Computed values

Within PBE0, cubic HfMgF6 (space group #225) is found to have an E_f of -3.90 eV/atom. Experiment gives Sr2SiS4 (P21/m) an optical gap of 4.35 eV (roughly, the onset of absorption, at an unstated temperature, by diffuse reflectance, on a powder). monoclinic Sr2SiS4 (space group #4) was studied in hybrid DFT (HSE06), where its calculated min. direct gap equals 4.15 eV.